{"formula": "CdHgSnS₄", "sg": "I4̄, tetragonal", "xc": "PBEsol", "V/N [Å3/atom]": 24.6}
{"formula": "Tl2CsScF6", "sg": "I4/m", "case": "at 4 GPa", "xc": "PBEsol", "V/N [Å3/atom]": 18.1}
{"formula": "B6N5As", "sg": "Cm", "case": "at 8 GPa", "xc": "r²SCAN", "V/N [Å3/atom]": 6.9}
{"formula": "cuprite red copper oxide", "case": "biaxially strained by -1.2% in the (111) plane", "xc": "revPBE+D3", "V/N [Å3/atom]": 13.3, "lab value": "unstrained Cu2O (Pn-3m): volume 12.96 Å³/atom (diffraction)"}
{"formula": "rutile-type calcium dibromide", "xc": "PBE", "V/N [Å3/atom]": 34.6, "lab value": "CaBr2 (Pnnm): volume 32.74 Å³/atom (diffraction)"}
{"formula": "In₃Al₅As₈", "sg": "Cm, monoclinic", "xc": "PBEsol", "V/N [Å3/atom]": 24.7}
{"formula": "Ba₂CaHf₃O₉", "sg": "Cmmm, orthorhombic", "xc": "MACE-MPA-0 (machine-learned potential)", "V/N [Å3/atom]": 14.5}
{"formula": "Sb₂SSeI₂", "sg": "P2₁/m, monoclinic", "case": "-2.4% uniaxial strain parallel to [001]", "xc": "PET-MAD-S 1.6+D3(BJ) (machine-learned potential)", "V/N [Å3/atom]": 30.7}
{"formula": "Pb4Si3C", "sg": "P3m1", "xc": "SevenNet-l3i5 (machine-learned potential)", "V/N [Å3/atom]": 28.7}
{"formula": "MgMn₅S₃Se₃", "sg": "P3m1, trigonal", "xc": "SevenNet-0 (machine-learned potential)", "V/N [Å3/atom]": 24.5}
{"formula": "cubic lutetium dihydride", "case": "biaxially strained by +1.5% in the (110) plane", "xc": "r²SCAN", "V/N [Å3/atom]": 10.6, "lab value": "unstrained LuH2 (Fm-3m): volume 10.62 Å³/atom (diffraction)"}
{"formula": "tin(IV) oxide (SnO₂)", "sg": "P4₂/nmc, tetragonal", "xc": "BLYP", "V/N [Å3/atom]": 12.7, "lab value": "SnO2 (P42/mnm): volume 11.92 Å³/atom (diffraction)"}
{"formula": "MnFeTe2", "sg": "P-3m1", "xc": "RPBE", "remark": "doubtful", "V/N [Å3/atom]": 23.3}
{"formula": "elemental selenium (Se)", "sg": "P3₁21, trigonal", "case": "biaxially strained by -1.5% in the (0001) plane", "xc": "PBE+D3", "V/N [Å3/atom]": 25.0, "lab value": "unstrained Se (P3121): volume 27.26 Å³/atom (diffraction)"}
{"formula": "B1 zirconium(III) nitride", "case": "-2.4% uniaxial strain parallel to [110]", "xc": "SevenNet-l3i5 (machine-learned potential)", "V/N [Å3/atom]": 12.2, "lab value": "unstrained ZrN (Fm-3m): volume 11.99 Å³/atom (diffraction)"}
{"formula": "lithium nitridoferrate(III) (Li₃FeN₂)", "sg": "Ibam, orthorhombic", "case": "-2.4% uniaxial strain parallel to [010]", "xc": "PBEsol", "V/N [Å3/atom]": 8.4}
{"formula": "TiNb", "sg": "Cmmm", "case": "+3% biaxial strain in the (010) plane", "xc": "PBE", "V/N [Å3/atom]": 17.9}
{"formula": "cubic perovskite strontium tin oxide", "xc": "PBE", "V/N [Å3/atom]": 13.8, "lab value": "SrSnO3 (Pnma): volume 13.13 Å³/atom (diffraction)"}
{"formula": "LiTiCo6C2", "sg": "P4/mmm", "xc": "MACE-MPA-0 (machine-learned potential)", "V/N [Å3/atom]": 10.5}
{"formula": "Ge3N4", "sg": "I-43d", "case": "at 2 GPa", "xc": "SevenNet-0 (machine-learned potential)", "V/N [Å3/atom]": 11.5}
{"formula": "NbTi₂Si₆", "sg": "C222, orthorhombic", "case": "+1.5% uniaxial strain parallel to [010]", "xc": "PBE", "V/N [Å3/atom]": 14.5}
{"formula": "AlBP₂", "sg": "P4̄m2, tetragonal", "xc": "PET-MAD-S 1.6 (machine-learned potential)", "V/N [Å3/atom]": 15.8}
{"formula": "K3VO4", "sg": "I-42m", "xc": "PET-MAD-S 1.6 (machine-learned potential)", "V/N [Å3/atom]": 20.1, "lab value": "volume 17.82 Å³/atom (diffraction)"}
{"formula": "In₃Ga₂Sb₅", "sg": "Cm, monoclinic", "case": "-1.2% uniaxial strain parallel to [100]", "xc": "PBEsol", "V/N [Å3/atom]": 31.9}
{"formula": "Sr₃ZrTi₂O₉", "sg": "P4/mmm, tetragonal", "case": "biaxially strained by +1.5% in the (001) plane", "xc": "PET-OMAD-S (machine-learned potential)", "V/N [Å3/atom]": 12.9}
{"formula": "Pb7SnS4Se4", "sg": "Cmmm", "case": "-1.5% biaxial strain in the (100) plane", "xc": "r²SCAN", "V/N [Å3/atom]": 27.1}
{"formula": "HfTiTaN₃", "sg": "P3m1, trigonal", "xc": "LDA", "V/N [Å3/atom]": 10.2}
{"formula": "Ga₂Al₃N₄As", "sg": "Imm2, orthorhombic", "xc": "r²SCAN", "V/N [Å3/atom]": 12.7}
{"formula": "BST 50/50 (BaSrTi₂O₆)", "sg": "P4/mmm, tetragonal", "xc": "PET-OMat-S (machine-learned potential)", "V/N [Å3/atom]": 12.7}
{"formula": "ZrVF₆", "sg": "I4/mmm, tetragonal", "xc": "PBE", "V/N [Å3/atom]": 17.0, "lab value": "ZrVF6 (Fm-3m): volume 16.74 Å³/atom (diffraction)"}
{"formula": "TaMnRuAl", "sg": "F4̄3m, cubic", "case": "biaxially strained by -1% in the (001) plane", "xc": "PBE", "V/N [Å3/atom]": 14.1}
{"formula": "InGaAlN₃", "sg": "Cmc2₁, orthorhombic", "case": "biaxially strained by +1.5% in the (010) plane", "xc": "CHGNet 0.3.0 (machine-learned potential)", "V/N [Å3/atom]": 12.8}